Simulation summary

DFT (PBEsol) run on monoclinic Tl₂ZrCl₄IBr (Cm) finished: bulk modulus = 12 GPa
PET-MAD-S 1.6 (machine-learned potential) run on monoclinic Na₂YBiTe₂Se₂ (P2/m) finished: bulk modulus = 32 GPa
PET-OMAD-S (machine-learned potential) run on rhombohedral TaMoCN (R3m) finished: bulk modulus = 288 GPa
DFT (PBEsol) run on monoclinic ordered ZnS₀.₇₅Te₀.₂₅ (Cm) finished: bulk modulus = 68 GPa
HSE06 hybrid DFT run on orthorhombic Sc₂HfN₂ (Immm) finished: bulk modulus = 171 GPa
rev-vdW-DF2 run on Rb2AuCuSe2 (C2/m) finished: bulk modulus = 17 GPa
DFT (PBEsol) run on cubic LiYPtSn (F4̄3m) finished: bulk modulus = 105 GPa
DFT (PBEsol) run on tetragonal Mg₃IrAu₂ (P4/mmm) finished: bulk modulus = 109 GPa
DFT (PBEsol) run on monoclinic Li₄Ag₄SeS₃ (Cm) finished: bulk modulus = 51 GPa
HSEsol run on monoclinic Ca₂NbN₃ (C2/c) finished: bulk modulus = 131 GPa
HSE06 hybrid DFT run on SrCaAg2Cu2Si4 (C222) finished: bulk modulus = 82 GPa
rVV10 run on rhombohedral LaFBrI (R3m) finished: bulk modulus = 30 GPa
MACE-MPA-0 (machine-learned potential) run on cubic PtPdNi₄ (F4̄3m) finished: bulk modulus = 201 GPa
rVV10 run on triclinic GaBrI₂ (P1̄) finished: bulk modulus = 11 GPa
DFT (PBEsol) run on monoclinic LuInNb₂O₈ (Cm) finished: bulk modulus = 157 GPa
r2SCAN meta-GGA run on CsCl-type FeSi finished: bulk modulus = 269 GPa [experiment: bulk modulus 225 GPa (powder, experimental equation of state to 67 GPa)]